{"formula": "GeMg₂O₆Ti", "sg": "Amm2", "case": "(2,2) superlattice", "xc": "GGA-PBEsol", "volume [Å³ per atom]": 9.4}
{"formula": "MgPt₂Ta", "sg": "P4/mmm", "xc": "MACE-MPA-0 (machine-learned potential)", "volume [Å³ per atom]": 16.2}
{"formula": "Ni2GaSnAl", "sg": "P2/m", "case": "1 + 1 superlattice", "xc": "r²SCAN", "volume [Å³ per atom]": 14.9}
{"formula": "fluorite-type Al₂Pt", "xc": "GGA-PBEsol", "volume [Å³ per atom]": 17.1, "observed": "volume = 17.20 Å³/atom (diffraction)"}
{"formula": "CrMn₂O₈W", "sg": "C2/m", "case": "(2,2) superlattice", "xc": "MACE-MPA-0 (machine-learned potential)", "volume [Å³ per atom]": 14.6}
{"formula": "AlFe₂GaNi₂Ti₂", "sg": "P-4m2", "xc": "GGA-PBEsol", "volume [Å³ per atom]": 12.1}
{"formula": "AlGaSSe₂", "sg": "Pmm2", "case": "(2,2) superlattice", "xc": "PET-OMat-S (machine-learned potential)", "volume [Å³ per atom]": 28.5}
{"formula": "BaCaMgSr", "sg": "P4mm", "case": "(1,1) superlattice", "xc": "PBEsol+D3", "volume [Å³ per atom]": 41.8}
{"formula": "BiMg₂SbSr₂", "sg": "P4/nmm", "case": "(2,2) superlattice", "xc": "r²SCAN", "volume [Å³ per atom]": 30.5}
{"formula": "B2 MgY", "sg": "Pm-3m", "xc": "r²SCAN", "volume [Å³ per atom]": 27.8, "observed": "volume = 27.37 Å³/atom (diffraction)"}
{"formula": "AuLaNi₂Y", "sg": "Pmma", "case": "(2,2) superlattice", "xc": "GGA-PBEsol", "volume [Å³ per atom]": 19.5}
{"formula": "Co₂FeGe₂Mn", "sg": "Pmc2₁", "case": "(1,1) superlattice", "xc": "GGA-PBEsol", "volume [Å³ per atom]": 12.0}
{"formula": "Co₂Si₂Ti", "sg": "I4/mmm", "xc": "GGA-PBEsol", "volume [Å³ per atom]": 12.5}
{"formula": "CuNi₅Sb₂", "sg": "R-3m", "xc": "r²SCAN", "volume [Å³ per atom]": 12.8}
{"formula": "NiZn₃", "sg": "I4/mmm", "xc": "optB88-vdW", "volume [Å³ per atom]": 12.6}
{"formula": "CNb₂", "sg": "P-3m1", "xc": "PBEsol+D3(BJ)-ATM", "volume [Å³ per atom]": 13.5}
{"formula": "S₄SnZr", "sg": "I-4", "xc": "GGA-PBEsol", "volume [Å³ per atom]": 27.9}
{"formula": "YNi2B2C", "sg": "I4/mmm", "xc": "MACE-MPA-0 (machine-learned potential)", "volume [Å³ per atom]": 10.8}
{"formula": "LiPSSe", "sg": "Pm", "xc": "PET-MAD-S 1.6 (machine-learned potential)", "volume [Å³ per atom]": 19.6}
{"formula": "3R-NbSe₂", "sg": "R3m", "xc": "GFN1-xTB (tight binding)", "remark": "doubtful: it relaxed to a cell whose proportions differ from the given one's by over 8%", "volume [Å³ per atom]": 17.7, "observed": "volume = 21.62 Å³/atom (diffraction)"}
{"formula": "Ca₃S₄SeSr₃Te", "sg": "C2", "case": "(2,2) superlattice", "xc": "GGA-PBEsol", "volume [Å³ per atom]": 26.5}
{"formula": "Y2Co3RuSi2Ge2", "sg": "Pmm2", "case": "1 + 1 superlattice", "xc": "PET-OMat-S (machine-learned potential)", "volume [Å³ per atom]": 15.8}
{"formula": "NbS2H", "sg": "R3m", "xc": "r²SCAN+D3(BJ)", "volume [Å³ per atom]": 15.0}
{"formula": "FSeY", "sg": "C2/m", "xc": "HSE", "volume [Å³ per atom]": 21.3, "observed": "FSeY (Pnma): volume = 21.28 Å³/atom (diffraction)"}
{"formula": "AuO₂Rh", "sg": "R-3m", "xc": "GGA-PBEsol", "volume [Å³ per atom]": 12.4}
{"formula": "As₂Ga₃InP₂", "sg": "P-4m2", "xc": "GGA-PBEsol", "volume [Å³ per atom]": 22.6}
{"formula": "AlGaO₂", "sg": "R-3m", "xc": "r²SCAN", "volume [Å³ per atom]": 10.3}
{"formula": "AgAuPd₄Sn₂", "sg": "P4/mmm", "case": "(1,1) superlattice", "xc": "vdW-DF3-opt2", "volume [Å³ per atom]": 16.7}
{"formula": "NiTa", "sg": "Pmma", "xc": "r²SCAN", "volume [Å³ per atom]": 14.1}
{"formula": "Y2AuZn", "sg": "Pmma", "xc": "r²SCAN", "volume [Å³ per atom]": 22.8}
{"formula": "BaSrPb2Br2", "sg": "R3m", "case": "1 + 1 superlattice", "xc": "SevenNet-l3i5 (machine-learned potential)", "volume [Å³ per atom]": 37.5}
{"formula": "O₄SiSn", "sg": "I4₁/a", "xc": "MACE-MPA-0+D3(BJ) (machine-learned potential)", "volume [Å³ per atom]": 9.9}